DFT results

DFT-LDA gives HfPt3S7Se (P3m1) (at 4.5 GPa) a N(E) within ~0.4 eV of EF of 0.150 states/eV per atom.

DFT (PBEsol) gives Zn4SeTe3 (Pm) a direction-averaged hole mass mh (harmonic mean) of 0.211 mₑ, a Hill-averaged shear modulus GH of 24.46 GPa, a Hill-averaged Young's modulus of 63.68 GPa, a Hill-averaged Poisson ratio of 0.301 and an aggregate compressional wave velocity VP of 3.896 km s⁻¹.

DFT (PBEsol) predicts that CsCl-type LiAg (Pm-3m) (-1% uniaxial strain along [110]) has a N(E) within ~0.2 eV of EF of 0.294 states/eV per atom, a strain energy Es of 0.347 meV per atom and a tension-positive uniaxial stress of -0.466 GPa.

DFT (PBEsol) predicts that anti-Ruddlesden-Popper Ca4Sb2O (I4/mmm) (-0.8% equibiaxial strain in (001)) has a unit-cell edge length a of 4.612 angstrom, a unit-cell parameter c of 16.22 angstrom, a theoretical density of 4.043 g/cc, an average distance from each atom to its closest neighbor of 2.658 angstrom, a min. Sb–1NN distance of 3.161 angstrom and a first-shell Sb bond distance (max.) of 3.288 angstrom. In the lab, unstrained Ca4Sb2O (I4/mmm) shows a = 4.677 Å.

PW91 gives Cd3Y2Al3 (P-6m2) (on the lattice of Cd3Y2In3) a N(E) within ~0.2 eV of EF of 0.599 states/eV per atom.

DFT (PBE) gives Ti3Sn (Pm-3m) (ε_[001] = -1.5%, uniaxial) an average volume per atom of 18.0 Å^3/atom.

DFT (PBE) gives an ultrathin sheet of GaSe (remark: without LO-TO splitting) a highest phonon wavenumber at q = 0 (without LO–TO splitting) of 294 cm^-1.

PET-OMat-S (machine-learned potential) gives rutile TaO2 (P42/mnm) an average volume per atom of 11.9 Å^3/atom. Experimentally, TaO2 (I41/a) has a volume of 11.31 Å³/atom (diffraction).

DFT (PBE) predicts that In3GaO6 (R3) has an average volume per atom of 12.4 Å^3/atom.

DFT (PBE) gives SnCdS2 (P4/mmm) an enthalpy of formation of -0.50 eV per atom.

DFT (PBEsol) predicts that La2TiScO6 (R-3) has a magnetic moment per atom of 0.10 μB per atom.

DFT (PBE) predicts that B2 ScRu (Pm-3m) (at 16 GPa) has a N(E) within ~0.2 eV of EF of 0.791 states/eV per atom and an average Fermi velocity of 5.792 10⁵ m/s.

DFT (PBEsol) gives Y6InAlN8 (C2/m) (ε_[100] = +1.5%, uniaxial) an average volume per atom of 13.5 Å^3/atom.

SevenNet-l3i5 (machine-learned potential) gives Cu7GeO8 (Cm) (remark: doubtful: it includes the strain energy of another functional's geometry) an enthalpy of formation of -0.50 eV per atom.

DFT-LDA gives Sc2InN3 (Immm) a calculated direct gap Eg,dir of 1.527 eV.

SevenNet-0 (machine-learned potential) gives Ba3ZrOsO7 (I4mm) a Hill-averaged shear modulus GH of 47.67 GPa, a Hill-averaged Young's modulus of 124.7 GPa, an elastic constant C11 of 183.3 GPa, an elastic constant C12 of 66.28 GPa, an elastic constant C13 of 71.83 GPa and an elastic constant C33 of 190.7 GPa.

HSE06@PBE predicts that Ga2PAs (F-43m) has a calculated electronic band gap of 1.92 eV. Measurements on Ga2PAs (alloy, F-43m) find a band gap of 2.0 eV (300 K).

DFT (PBE) predicts that Mg2Cd2Se3Te (Cm) (ε_biax = +2.4% in the (001) plane, all other strains zero) has a calculated electronic band gap of 0.93 eV.

HSE06@PBE predicts that MgCd2ZnTe4 (I-4) (+1% equibiaxial strain in (001)) has a calculated electronic band gap of 1.73 eV.

DFT (PBEsol) predicts that Pt3NiAl4 (R3) (-2.4% equibiaxial strain in (0001)) has a strain energy Es of 16.84 meV per atom and an avg. in-plane stress (+ = tension) of -8.293 GPa.

HSE06@PBE gives Ba2Zr7O16 (R-3) a calculated electronic band gap of 5.71 eV.

MACE-MPA-0 (machine-learned potential) gives ScCoSi (Pnma) (ε_[100] = -2.25%, uniaxial) a strain energy Es of 4.167 meV per atom and a tension-positive uniaxial stress of -4.068 GPa.

DFT (r2SCAN) gives HfNiSi (F-43m) (at 4 GPa) (remark: without LO-TO splitting) a highest phonon wavenumber at q = 0 (without LO–TO splitting) of 321 cm^-1.

r2SCAN0 predicts that Pb2ZrTiO6 (Pmm2) (space group Pmm2 prior to optimization) has a calculated electronic band gap of 4.45 eV.